First-principles data

Within DFT-PBEsol, fcc La (Fm-3m) (+1% biaxial strain in the (001) plane) (remark: doubtful) is found to have an E_strained − E_unstrained of 1.502 meV atom⁻¹.
galena (PbS) (Fm-3m) was studied in GW (G0W0@PBE), where its calculated E_gap equals 0.76 eV. When it is measured, the band gap is 0.41 eV (direct).
Within GW (G0W0@LDA), rock-salt CaS (Fm-3m, cubic) (+1.6% biaxial strain in the (111) plane) is found to have a calculated E_gap of 4.07 eV. In the lab, unstrained CaS (Fm-3m) shows a band gap of 4.41 eV.
Within DFT-PBE, antifluorite Li2S is found to have a cell volume per atom of 15.5 Å3/atom. Experiment gives Li2S (Fm-3m) a volume of 15.62 Å³/atom (diffraction).